Simulation summary

Ge$_5$Si$_{11}$ [Pm], -1% biaxial strain in the (010) plane | PET-OMAD-S (machine-learned potential) | average volume per atom 20.5 A^3/atom
bridgmanite (MgSiO3) [Pnma] | r2SCAN meta-GGA | average volume per atom 8.1 A^3/atom [observed: volume 8.13 Å³/atom (diffraction)]
Gd$_3$Nd$_2$Sb$_3$ [P6$_3$/mcm] | PBE+U | average volume per atom 29.7 A^3/atom
O$_2$TiZr [P$\bar{6}$] | DFT (PBE) | average DOS within approximately ±0.4 eV of the Fermi level 0.175 states/eV per atom
Cu$_3$Rh [Cmmm] | DFT (PBEsol) | ρ 10.06 g/cm³ | mean nearest-neighbour (NN) spacing 2.568 Å | unit cell dimension a 5.214 Å | unit cell dimension b 7.180 Å | unit cell dimension c 2.589 Å | average distance from the Rh site to its 12 nearest neighbors 2.578 Å
wurtzite MgTe [P63mc], at 1.5 GPa | GW (G0W0@LDA) | calculated E$_g$ 3.61 eV [observed: MgTe (β, wurtzite, P63mc) at ambient pressure: band gap 3.49 eV (direct)]
silica (SiO$_2$) [Fd$\bar{3}$m], -1.2% uniaxial strain along [111] | DFT (PBEsol) | strain energy per atom 1.606 meV atom⁻¹ | uniaxial normal stress (compression negative) -2.433 GPa
rhombohedral barium titanate, +3% biaxial strain in the (0001) plane | PBEsol0 | calculated minimum direct energy gap 5.141 eV [observed: unstrained BaTiO3 (P4mm): smallest direct gap 3.05 eV (298 K, optical absorption)]
RuNiGe2 [P21/m] | DFT-LDA | average volume per atom 13.7 A^3/atom
BaPd$_5$ [P6/mmm] | DFT (PBE) | average DOS within approximately ±0.2 eV of the Fermi level 0.892 states/eV per atom
Co$_2$NiSi$_6$ [P$\bar{3}$m1] | DFT (PBE) | calculated E$_g$ 0.00 eV
fluorite-type Al$_2$Cu [Fm$\bar{3}$m], started as I4/mmm | DFT (PBEsol) | average volume per atom 15.7 A^3/atom [observed: Al2Cu (I4/mcm): volume 14.96 Å³/atom (diffraction)]